DFT results

Within HSE06, the (010) surface of La3LuO6 [Cm] (7.7 Å film) is found to have a calculated band gap of 3.85 eV.
The (11-20) surface of InGaP2 [P3m1] (6.1 Å film) was studied in HSE06@PBE, where its calculated band gap equals 1.76 eV. As measured, bulk Ga0.5In0.5P (alloy, F-43m) has a band gap of 1.9 eV (298 K, direct, random alloy (disordered Ga/In)).
The (110) facet of tetrataenite (NiFe) (10.5 Å film) was studied in PBEsol, where its calculated band gap equals 0.00 eV.
Within PBEsol, the (100) surface of TiW4 [C2/m] (12.8 Å film) is found to have a calculated band gap of 0.00 eV.
A sheet of MnBi2Te4 [R-3m] (1 layer) was studied in LDA (remark: not the ground state), where its calculated band gap equals 0.67 eV. Experiment gives MnBi2Te4 (R-3m) a band gap of 0.06 eV (film, 2 layers, 7 eV laser ARPES).
Within PBE, the (11-20) facet of GeSi5 [P3m1] (7.8 Å film, hydrogen-capped) is found to have a calculated band gap of 1.27 eV.
Within WC, an ultrathin sheet of ordered FeSe0.5S0.5 (remark: doubtful) is found to have a calculated band gap of 0.00 eV.
Within LDA, an ultrathin sheet of ZrSSe [P3m1] (3 layers) is found to have a calculated band gap of 0.36 eV. When bulk ZrSSe (alloy, P-3m1) is measured, the band gap is 1.32 eV (optical absorption).
Sc2O3 [R-3c] was studied in HSE06, where its calculated band gap equals 5.98 eV. When Sc2O3 (Ia-3) is measured, the band gap is 6.0 eV (approximate).
Cd6SSe2Te3 [Cm] was studied in HSE06@PBE, where its calculated band gap equals 0.97 eV.
Within revPBE+D3(BJ), the (100) facet of theta-alumina (17.2 Å film) is found to have a calculated band gap of 4.48 eV. As measured, bulk Al2O3 (θ, C2/m) has a band gap of 7.4 eV.
Within HSE06@PBE, the (10-10) facet of hexagonal cadmium telluride (15.9 Å film) is found to have a calculated band gap of 1.84 eV. In experiments on CdTe (P63mc), the band gap is 1.47 eV (film, UV-Vis absorption).